Calculated properties

According to MS2, CeRu2Si2 (I4/mmm, tetragonal) has a lattice parameter a of 4.174 angstrom and a length of lattice vector c of 9.627 angstrom. Measurements on it find a = 4.197, c = 9.797 Å (body-centred tetragonal ThCr2Si2 type, diffraction).
According to r2SCAN, at 300 K with vibrations, CrAs (Pnma, orthorhombic) has a volume per atom of 16.9 Å³/atom. When it is measured, the volume is 15.57 Å³/atom (diffraction).
According to PBE+D3, Ba4Ru3O10 (Cmce, orthorhombic) (remark: in its own antiferromagnetic order) has a net spin moment of 0.00 μB/atom.
According to r2SCAN+D3, cotunnite-type PbBr2 (Pnma) has a ΔHf of -1.06 eV/atom. Experimentally, PbBr2 (Pnma) has a formation enthalpy of -277.4 kJ/mol (298 K).